Calculated properties

WC gives Na2WO4 (sodium wolframate) (space group I-42m) a calculated energy band gap of 4.83 eV.

HSE06 gives B2Mo2Zr (space group I4/mmm) a calculated energy band gap of 0.00 eV.

GFN1-xTB (tight binding) gives ordered Zr2Se0.5S0.5 (space group C2/m) a N(E) within ~0.4 eV of EF of 4.199 states/eV per atom and a mixing energy relative to Zr2S and Zr2Se in the P63/mmc structure of -5.767 meV per atom.

r²SCAN0 predicts that AuKS (space group Cmcm) has a calculated smallest direct gap of 4.216 eV.

optPBE-vdW predicts that Mg4S3Se2Zn (space group R3m) (-0.5% biaxial strain in the (0001) plane) has an atomic volume of 23.8 A^3/atom.

HSE06 gives GeNb2O8Sr (space group C2/m) a calculated smallest direct gap of 5.860 eV.

HSE06 gives BaAl2Si2O8 (barium aluminum silicate) (space group P-3) a calculated smallest direct gap of 6.896 eV.

Experimentally, GaAs (P63mc) has a highest zone-centre phonon of 267 cm⁻¹ (nanostructure, Raman scattering at room temperature). GGA-PBEsol predicts that wurtzite GaAs (space group P63mc) (+3% biaxial strain in the (11-20) plane, other dimensions held) (remark: without LO-TO splitting) has an ω_max(Γ) of 251 1/cm.

r²SCAN+D3(BJ) gives TiSSe (space group P63mc) (on the lattice of SnSSe) a calculated energy band gap of 0.47 eV.

GGA-PBEsol predicts that Ta3W5 (space group Im-3m) has an atomic volume of 16.3 A^3/atom.

HSE06 gives stannite CZGeS (space group I-42m) an enthalpy of formation of -0.59 eV atom⁻¹.

r²SCAN predicts that C2Pb5Si (space group R3m) has a mass per unit volume of 8.790 g/cm^3, a mean nearest-neighbor separation of 2.443 angstrom, a unit cell dimension a of 3.735 angstrom, a lattice parameter c of 51.05 angstrom and an average distance from the Pb site to its first coordination shell of 2.713 angstrom.